First-principles data

According to HSE06+D3, trigonal Ag2RbSbS4 (P3221) has a calculated smallest direct band-gap energy E_g,dir of 2.00 eV.

At the DD-r2SCANH with spin-orbit coupling level, orthorhombic Cu3PS4 (Pmn21) (based on the r2SCAN crystal structure) shows a calculated smallest direct band-gap energy E_g,dir of 2.26 eV.

When AgBiP2Se6 (R-3) is measured, the smallest direct gap is 1.67 eV (20 K, micro-thermoreflectance). According to AM05, AgBiP2Se6 (R-3) (remark: it relaxed far from the starting structure) has a calculated smallest direct band-gap energy E_g,dir of 1.54 eV.

At the RPBE level, trigonal Ta2NiBa3O9 (P-3m1) shows a calculated smallest direct band-gap energy E_g,dir of 1.68 eV.